Calculated properties

BaLaBi (I4/mmm, tetragonal) | PBE+D4 | density of states within about 0.2 eV of the Fermi energy 1.255 states/eV per atom
Ca2Zr2Se3Te3 (Amm2, orthorhombic) | r²SCAN+rVV10 | density of states within about 0.2 eV of the Fermi energy 0.200 states/eV per atom
MnCoAs (P4/nmm, tetragonal) | PBEsol (remark: doubtful) | density of states within about 0.2 eV of the Fermi energy 0.342 states/eV per atom | spin polarization P close to the Fermi level -22.85 %
SbNbTe4 (P-6m2, hexagonal) | LDA | density of states within about 0.2 eV of the Fermi energy 0.894 states/eV per atom
AgCuIn4 (I422, tetragonal), +2% uniaxial strain along [001] | PBEsol | density of states within about 0.2 eV of the Fermi energy 0.394 states/eV per atom | σ (uniaxial, tension positive) 0.492 GPa
SnSi2 (I4/mmm, tetragonal) | LDA | density of states within about 0.2 eV of the Fermi energy 0.449 states/eV per atom | average band velocity magnitude at EF 12.55 10⁵ m/s | structural energy difference relative to the P-3m1 form 235.0 meV per atom
TaWS3Se, sheet, +1% uniaxial strain in its plane, at right angles to a shortest lattice vector | PBE | density of states within about 0.2 eV of the Fermi energy 0.479 states/eV per atom | strain energy Es 1.019 meV per atom | uniaxial stress as force per unit width (positive for tension) 1.101 N/m
CoNiGeSi (Pmm2, orthorhombic) | PBE | density of states within about 0.2 eV of the Fermi energy 0.524 states/eV per atom | average band velocity magnitude at EF 3.259 10⁵ m/s
Co3NiGeSi3 (Pm, monoclinic) | PBE | density of states within about 0.2 eV of the Fermi energy 0.404 states/eV per atom
epsilon-ZrH2 (I4/mmm) | r2SCAN | density of states within about 0.2 eV of the Fermi energy 0.197 states/eV per atom
Fe3Ni (Fm-3m), at 9 GPa | r2SCAN | density of states within about 0.2 eV of the Fermi energy 0.718 states/eV per atom | average band velocity magnitude at EF 3.325 10⁵ m/s | spin polarization P close to the Fermi level -64.49 % | largest atomic spin magnetic moment 2.886 Bohr magnetons
ZrRh (Pm-3m) | r2SCAN | density of states within about 0.2 eV of the Fermi energy 0.914 states/eV per atom | average band velocity magnitude at EF 5.697 10⁵ m/s
InGaNAs (R3m, rhombohedral), +2.4% biaxial strain in the (0001) plane, other dimensions held | PBE | density of states within about 0.2 eV of the Fermi energy 0.276 states/eV per atom | strain energy Es 8.514 meV per atom | average in-plane stress (tensile positive) 2.808 GPa
HfSiTe (P4/nmm, tetragonal) | PBE+D3(BJ) (remark: doubtful) | density of states within about 0.2 eV of the Fermi energy 0.135 states/eV per atom
Y2Zr3Al3 (Amm2, orthorhombic) | LAK | density of states within about 0.2 eV of the Fermi energy 0.718 states/eV per atom
Ca2Pb3Si3 (P-4m2) | r²SCAN+D3(BJ) | density of states within about 0.2 eV of the Fermi energy 0.342 states/eV per atom
AlInSe2Te (R3m) | vdW-DF-C09 | density of states within about 0.2 eV of the Fermi energy 0.258 states/eV per atom
HgAlZr2O6 (Pmm2, orthorhombic), at 5 GPa | PBEsol | density of states within about 0.2 eV of the Fermi energy 0.214 states/eV per atom
YbMn2SbBi (P3m1, trigonal), -0.8% uniaxial strain along [0001] | PBEsol (remark: doubtful) | density of states within about 0.2 eV of the Fermi energy 0.251 states/eV per atom
alpha-Co (P6_3/mmc, hexagonal), +2% biaxial strain in the (0001) plane, other dimensions held | PBEsol | density of states within about 0.2 eV of the Fermi energy 0.875 states/eV per atom | spin polarization P close to the Fermi level -63.42 % | largest atomic spin magnetic moment 1.615 Bohr magnetons | average in-plane stress (tensile positive) 10.54 GPa; vs experimental value: unstrained Co (P63/mmc): ordered moment = 1.71 μB (powder, for Co)
fcc Zr | r2SCAN | density of states within about 0.2 eV of the Fermi energy 1.424 states/eV per atom | average band velocity magnitude at EF 4.931 10⁵ m/s
Mg2HgZnO4 (P4/mmm, tetragonal) | r2SCAN | density of states within about 0.2 eV of the Fermi energy 0.085 states/eV per atom
Mn3InC (Pm-3m, cubic) | r2SCAN | density of states within about 0.2 eV of the Fermi energy 0.511 states/eV per atom | spin polarization P close to the Fermi level -26.21 % | largest atomic spin magnetic moment 3.010 Bohr magnetons
La2Sb (I4/mmm, tetragonal), +2% biaxial strain in the (001) plane, other dimensions held | PBE | density of states within about 0.2 eV of the Fermi energy 1.416 states/eV per atom | strain energy Es 8.715 meV per atom | average in-plane stress (tensile positive) 2.035 GPa
B8 AlP, +0.5% biaxial strain in the (0001) plane | LDA | density of states within about 0.2 eV of the Fermi energy 0.159 states/eV per atom | average band velocity magnitude at EF 6.174 10⁵ m/s | strain energy Es 0.629 meV per atom | average in-plane stress (tensile positive) 1.091 GPa
W2CoNi (P4/mmm), on the lattice of Fe2CoNi | PBEsol | density of states within about 0.2 eV of the Fermi energy 1.167 states/eV per atom
PbRuAs2 (R3m, rhombohedral), at 4 GPa | AM05 | density of states within about 0.2 eV of the Fermi energy 0.775 states/eV per atom | average band velocity magnitude at EF 3.975 10⁵ m/s
Sr2NbTiO6 (P4/mmm, tetragonal) | PBEsol | density of states within about 0.2 eV of the Fermi energy 0.189 states/eV per atom | Voigt–Reuss–Hill shear modulus 104.2 GPa | Hill-averaged Young's modulus 263.4 GPa | ν_VRH 0.265 | polycrystalline P-wave velocity 7.682 km/s | speed of sound (shear waves, polycrystal) 4.347 km/s
γ-Ni | WC | density of states within about 0.2 eV of the Fermi energy 1.637 states/eV per atom | average band velocity magnitude at EF 2.884 10⁵ m/s | spin polarization P close to the Fermi level -78.75 % | largest atomic spin magnetic moment 0.623 Bohr magnetons; vs experimental value: ordered moment = 0.62 μB (for Ni, neutron scattering)
BeGa (P-6m2, hexagonal), at 8 GPa | LDA | density of states within about 0.2 eV of the Fermi energy 0.325 states/eV per atom
RhCo (R-3m, rhombohedral), at 12 GPa | r2SCAN | density of states within about 0.2 eV of the Fermi energy 1.030 states/eV per atom | average band velocity magnitude at EF 4.222 10⁵ m/s | spin polarization P close to the Fermi level -58.24 % | largest atomic spin magnetic moment 2.068 Bohr magnetons
Ni6InAs (P4/mmm, tetragonal), -1.5% biaxial strain in the (001) plane, other dimensions held | PBE (remark: doubtful) | density of states within about 0.2 eV of the Fermi energy 0.605 states/eV per atom